First-principles data

La2Pd2PNO2 (P4mm) by DFT-HSE06 (remark: doubtful: this method may have relaxed the cell to another structure than the given one) → V/N 17.4 Å³/atom
tetragonal Au₃NbW₂ (#123) by PET-OMat-S (machine-learned potential) → incompressibility 205 GPa
tetragonal CGe₂Pb₂Ta (#119) by GAM → density of states N(E) averaged over approximately E_F ± 0.2 eV 0.561 states/eV per atom
NbW4RuC6 (P-6m2) by AM05 → V/N 10.3 Å³/atom
orthorhombic Ag₄PdRh (#47) by optB86b-vdW → density of states N(E) averaged over approximately E_F ± 0.2 eV 0.556 states/eV per atom, spin polarization around the Fermi energy -24.95 %, max. atomic spin moment m_s 0.494 Bohr magnetons
rhombohedral In₂S₃Sb₂Se₃ (#160), +2% biaxial strain in the (0001) plane by r2SCAN+D3(BJ) → out-of-plane strain ε_⊥ for the (0001) orientation -2.068 %
hexagonal Al₂Cu₂YZr (#187) by DFT-HSE06 (remark: without LO-TO splitting) → ω_max(Γ) 319 cm^-1
MgSiP2 (Pna21) by PET-MAD-S 1.6 (machine-learned potential) → V/N 21.1 Å³/atom; vs experiment: MgSiP2 (I-42d): volume 20.65 Å³/atom (diffraction)